Crystal  Symmetry  observed  Functional  Calculated bandgap [eV]
silica sodalite (SiO2)  Im-3m  SiO2 (phase not stated): band gap = 9.0 eV (indirect)  HSE06  7.17
tetragonal Rb<sub>2</sub>HfO<sub>2</sub>F<sub>2</sub>  I4/mmm, #139  -  HSE06  4.66
trigonal TlAtF<sub>6</sub>  P3m1, #156  -  G0W0 with spin-orbit coupling  6.07
rhombohedral NH<sub>4</sub>SiCl<sub>3</sub>  R3c, #161  -  HSE06  4.35
cubic CsKSiF<sub>6</sub>  F-43m, #216  -  PBE  6.83
orthorhombic Li<sub>3</sub>Ba<sub>2</sub>Sb<sub>4</sub>  Ibam, #72  -  HSE06  0.00
La2FeWN5  P4/mmm  -  r2SCAN  0.22
orthorhombic AgReS<sub>4</sub>  I222, #23  -  r2SCAN+rVV10  0.76
orthorhombic SrAuO<sub>2</sub>I  Cmcm, #63  -  HSE06  2.51
CO2  I-42d  -  PBE  7.71
hexagonal TiRhSi  P-62m, #189  -  r2SCAN  0.00
trigonal CaAl<sub>2</sub>Si<sub>2</sub>  P-3m1, #164  band gap = 0 eV (CaAl2Si2 type, a metal, no gap)  HSE06  0.00
tetragonal CuAl<sub>2</sub>PN<sub>4</sub>  I-42m, #121  -  HSEsol  2.93
α-GeSe  Pnma  band gap = 1.0 eV (single crystal, optical absorption)  HSE06  1.34
cubic Lu<sub>2</sub>HgTe<sub>4</sub>  Fd-3m, #227  -  HSE06  0.00
tetragonal RbCuF<sub>4</sub>  I4/mcm, #140  -  r2SCAN  2.02